First-principles data

monoclinic BiO4V in C2, Pb(Bi) defect, 1 in every 4 substituted by CAM-B3LYP (remark: doubtful) => calculated maximum gap around the Fermi energy 4.099 eV
Au2Al, (001) film, about 11 Å thick, with Ag for the outermost Au by GGA-PBEsol => electron work function 4.09 eV
orthorhombic FeHf3N in Cmcm, Ga(Fe) defect, 1 in every 6 substituted by PET-OMat-S (machine-learned potential) => ΔE_sub -0.58 eV
LiH3O2 in C2/m by MACE-MPA-0+D3(BJ) (machine-learned potential) => average volume per atom 7.8 Å3/atom; vs experimental value: volume 7.59 Å³/atom (diffraction)
trigonal Cl6K2Nb in P-3m1, neutral H(i) defect, supercell size: 27 atoms by optB88-vdW => density of electronic states g(E) within roughly 0.4 eV on either side of the Fermi level 0.640 states/eV per atom
triclinic Ca2InMg3Zn in P-1 by r²SCAN => density of electronic states g(E) within roughly 0.4 eV on either side of the Fermi level 0.484 states/eV per atom, alloy formation enthalpy from the C2/m parent compounds Ca2Mg3Zn2 and Ca2Mg3In2 4.378 meV atom⁻¹
SiS in Cmc21, sheet, 4 layers by r²SCAN+D3(BJ) => mean distance to the closest neighbouring atom 2.151 Å, separation of the outermost nuclei along the surface normal 24.44 Å, mean interlayer d-spacing 6.795 Å
orthorhombic Ag5Au5Ba2 in Pmmm by r²SCAN+SOC => density of electronic states g(E) within roughly 0.4 eV on either side of the Fermi level 0.378 states/eV per atom
monoclinic ordered Cd0.8Hg0.2O in C2/m, S(O) defect (next to 6 Cd), 1 in every 15 substituted by v2-sregTM => density of electronic states g(E) within roughly 0.4 eV on either side of the Fermi level 0.303 states/eV per atom
orthorhombic ordered CdS0.5Se0.5 in Pmm2, neutral V(Se) defect (site 1 of 3), 32-atom host supercell, chemical potentials taken from the elemental phases by r²SCAN+rVV10 => formation enthalpy 2.86 eV
rhombohedral AuCrTe2(11-20) slab in R-3m, 3.9 Å thick film by HSE12s => net spin moment 0.75 μ_B/atom
tetragonal GeNiRu2Si2(110) slab in P4/mmm, 8.4 Å thick film by GGA-PBEsol => density of electronic states g(E) within roughly 0.2 eV on either side of the Fermi level 0.478 states/eV per atom
cubic PPd2(111) slab in Fm-3m, 9.8 Å thick film by PET-OMAD-S (machine-learned potential) => surface energy 0.80 J m⁻²
PdSe4Sn, neutral Se(Sn) defect in a sheet, 36-atom host supercell, chemical potentials taken from the elemental phases by PET-OMat-S+D3(BJ) (machine-learned potential) => formation enthalpy 1.80 eV
rhombohedral Ca2LaNbO6 in R3, S(O) defect (next to 2 Ca, 1 La and 1 Nb), 1 in every 18 substituted by rev-vdW-DF2 (remark: doubtful: it includes the strain energy of another functional's geometry) => ΔE_sub 3.10 eV
monoclinic Ge7Mn2Y3 in P2/m, neutral V(Mn) defect, supercell size: 24 atoms by HSE12 => density of electronic states g(E) within roughly 0.4 eV on either side of the Fermi level 0.332 states/eV per atom, DOS spin polarization near EF -21.33 %, cell spin magnetic moment 10.05 Bohr magnetons, largest local spin magnetic moment μ_spin 3.874 Bohr magnetons
cubic Ni4UZn in F-43m by WC => density of electronic states g(E) within roughly 0.4 eV on either side of the Fermi level 1.415 states/eV per atom
rhombohedral Al6Ge5 in R-3c, Mg(Al) defect, 1 in every 24 substituted by MACE-MPA-0 (machine-learned potential) => ΔE_sub -0.15 eV
tetragonal HfNi4P2(001) slab in P4_2/mnm, 8.8 Å thick film by r²SCAN => density of electronic states g(E) within roughly 0.2 eV on either side of the Fermi level 0.703 states/eV per atom
hexagonal GeNbRu in P-6m2 by HSE12 => calculated bandgap 0.00 eV
trigonal NiSb2Sn(11-20) slab in P3m1, 4.1 Å thick film by GGA-PBEsol => mean distance to the closest neighbouring atom 2.512 Å, film thickness (nucleus to nucleus) 3.337 Å, smallest interatomic separation 2.449 Å
tetragonal Fe6NiPdPt2 in P4mm by optB88-vdW => density of electronic states g(E) within roughly 0.4 eV on either side of the Fermi level 0.903 states/eV per atom, DOS spin polarization near EF -48.86 %, largest local spin magnetic moment μ_spin 2.935 Bohr magnetons
CrZrCN in R3m, (11-20) surface, 9.4 Å film by r²SCAN (remark: not the ground state; doubtful) => calculated bandgap 0.00 eV
orthorhombic ordered CoZnSn0.5Si0.25Ge0.25 in Imm2 by PBEsol+DMFT => largest persistent d-electron local moment in the paramagnet 0.133 Bohr magnetons, maximum instantaneous local moment of a d shell 1.327 Bohr magnetons, mass enhancement factor 1.283